DFT results

| compound | symmetry | system | method | remark | result | experiment |
|---|---|---|---|---|---|---|
| CoPt$_{3}$ | Pm$\bar{3}$m, cubic | - | rVV10 | - | V/N 15 A^3/atom | volume 14.06 Å³/atom (diffraction) |
| ZrSnSe$_{2}$S$_{2}$ | C2, monoclinic | m/n superlattice, m = 1, n = 1 | GGA-PBEsol | - | incompressibility 12 GPa | - |
| MnAsTe$_{2}$ | R$\bar{3}$m, rhombohedral | m/n superlattice, m = 1, n = 1 | PBEsol+DMFT | - | calculated band gap 0.0 eV | - |
| TaNbB$_{4}$ | P6/mmm, hexagonal | m/n superlattice, m = 1, n = 1 | r²SCAN | - | calculated density 9.566 g/cm^3; average nearest-neighbour interatomic distance 2.004 Å; lattice constant a 3.095 Å; c 6.633 Å; average bond length from Ta to its 12 closest atoms 2.429 Å; average bond length from Nb to its 12 closest atoms 2.447 Å | - |
| Cu$_{2}$Ni$_{2}$InSb | Imm2, orthorhombic | m/n superlattice, m = 1, n = 1 | PBEsol+DMFT | - | largest screened d-shell local moment in the paramagnetic phase 0.128 μ_B; largest instantaneous d-shell magnetic moment 0.981 μ_B; quasiparticle mass enhancement 1.419 | - |
| BaSrFe$_{2}$Co$_{2}$P$_{4}$ | C222, orthorhombic | m/n superlattice, m = 1, n = 1 | LDA | - | calculated band gap 0.0 eV | - |
| tetragonal germanium oxide | - | - | LDA | - | formation enthalpy -2.1 eV/atom | formation enthalpy -138.7 kcal/mol (tetragonal, 298 K) |
| Heusler Co$_{2}$FeGa | - | - | PBEsol+DMFT | - | calculated band gap 0.0 eV | band gap 0 eV (metallic, no gap) |
| Sc$_{6}$Ru$_{4}$FeCo | P4/mmm, tetragonal | m/n superlattice, m = 1, n = 1 | PBEsol+SOC | - | magnetic moment 0.1 Bohr magnetons per atom | - |
| Ta$_{5}$VPdAu | Pmm2, orthorhombic | m/n superlattice, m = 1, n = 1 | GGA-PBEsol | - | magnetic moment 0.1 Bohr magnetons per atom | - |
| MoWCr$_{2}$Ni$_{2}$ | Imm2, orthorhombic | m/n superlattice, m = 1, n = 1 | GGA-PBEsol | - | electronic density of states near the Fermi level (within about 0.4 eV) 1.127 states/eV per atom | - |
| YLuLa6O2 | Pmma | 2 + 2 superlattice | r²SCAN | - | calculated density 6.760 g/cm^3; average nearest-neighbour interatomic distance 2.799 Å; lattice constant a 7.325 Å; b 5.174 Å; c 14.64 Å; average bond length from Lu to its 12 closest atoms 3.653 Å | - |
| Ta6FeRu | C2/m | 2 + 2 superlattice | HSE06 | - | V/N 16 A^3/atom | - |
| ZrTaV4 | Pmma | 2 + 2 superlattice | HSE06 | doubtful: this method may have relaxed the cell to another structure than the given one | electronic density of states near the Fermi level (within about 0.4 eV) 0.988 states/eV per atom; Voigt–Reuss–Hill shear modulus 40.74 GPa; Young's modulus (Voigt–Reuss–Hill average) 113.5 GPa | - |
| TiCo$_{2}$Rh | P4/mmm, tetragonal | - | r²SCAN | - | incompressibility 241 GPa | - |
| YTaS4 | P2/m | - | HSE06+D3 | - | lattice constant a 5.921 Å; b 3.639 Å; c 6.524 Å; calculated density 4.704 g/cm^3; average nearest-neighbour interatomic distance 2.479 Å; conventional-cell β 91.08 degrees | - |